Simulation summary

According to PET-OMat-S (machine-learned potential), monoclinic Zn2GeSiN4 (Pc) (+0.5% (100) biaxial strain) has a V/N of 11 Å³ per atom.

At the PBE level, orthorhombic Ta2O5 (Cmmm) (uniaxial strain ε = -1.5% along [100]) (remark: doubtful) shows an effective mass of electrons of 0.42 m_0.

According to PBEsol, α-Mg3Sb2 has a V/N of 26 Å³ per atom. Experimentally, it has a volume of 26.18 Å³/atom (diffraction).

At the GFN1-xTB (tight binding) level, Ge5Si9 (Cm) (+1.2% shear strain between [001] and [010]) shows a reciprocal of the direction-averaged inverse hole effective mass of 0.257 m_0, an elastic strain energy of 0.504 meV/atom and a shear stress σs of 0.584 GPa.